Simulation summary

[rVV10] C6H4ClN3 in P-1: volume = 10 Å^3/atom [measured: volume 10.63 Å³/atom (100 K, diffraction)]
[PBEsol] NbMoC2 (niobium molybdenum carbide) in P-62m: ΔH_f = -0.2 eV atom⁻¹
[r2SCAN] Nb4Li4SO7 in Cm, (001) in-plane biaxial strain of +2.25%: unit cell dimension a = 22.93 Å, unit cell dimension b = 3.027 Å, lattice parameter c = 5.080 Å, mass density = 5.243 g/cm^3, nearest-neighbor distance averaged over all atoms = 2.109 Å, d_min(Nb–first shell) = 2.098 Å
[PBEsol] HgCdSeTe in Pmm2: volume = 31 Å^3/atom
[HSE06] W3NbSe5Te3 in P3m1, uniaxial strain ε = -3% along [0001]: density of states within about 0.4 eV of the Fermi energy = 0.190 states/eV per atom
[PBEsol+SOC] Fe2Ni9Ge (iron nickel germanide) in P4/mmm: density of states within about 0.4 eV of the Fermi energy = 0.860 states/eV per atom, largest on-site spin moment = 2.870 μB, largest absolute orbital contribution to an atom's magnetic moment = 0.054 μB
[HSE06] Hg2GeTe4 in I-4, (100) in-plane biaxial strain of -3%: volume = 32 Å^3/atom
[r2SCAN] Y2SiGe in Amm2: unit cell dimension a = 3.888 Å, unit cell dimension b = 4.287 Å, lattice parameter c = 10.64 Å, mass density = 5.213 g/cm^3, nearest-neighbor distance averaged over all atoms = 2.773 Å
[r2SCAN] FeCo2Ga intermetallic in Fm-3m, (001) in-plane biaxial strain of +1.6%: volume = 12 Å^3/atom [measured: unstrained FeCo2Ga (Fm-3m): volume 11.80 Å³/atom (diffraction)]
[AM05] CuAsSe4 in I-4 (remark: doubtful: it includes the strain energy of another functional's geometry): ΔE relative to C2/m = 148.1 meV per atom
[r2SCAN+SOC] In2GaSbAs4 in I-42m (remark: doubtful: it includes the strain energy of another functional's geometry): ΔH_f = -0.1 eV atom⁻¹
[AM05] CsK2MnSe4 (cesium potassium manganese selenide) in I-42m, spiral order, spins rotating in 120° steps: net magnetic moment μ = 0.0 μB per atom
[rev-vdW-DF2] MgHf2C (magnesium hafnium carbide) in R3m: computed bandgap energy = 0.0 eV
[PBEsol+DMFT] SbNiO3 in Pnma (remark: not the ground state): largest lasting magnetic moment of any d shell in the paramagnetic regime = 1.845 μB, maximum instantaneous local moment of a d shell = 1.892 μB
[HSE06] Al3NiPdPtZr3 in P-62c: density of states within about 0.4 eV of the Fermi energy = 0.283 states/eV per atom
[r2SCAN] Ta2Se3 (tantalum selenide) in P21/m, (001) in-plane biaxial strain of +1.5%: volume = 21 Å^3/atom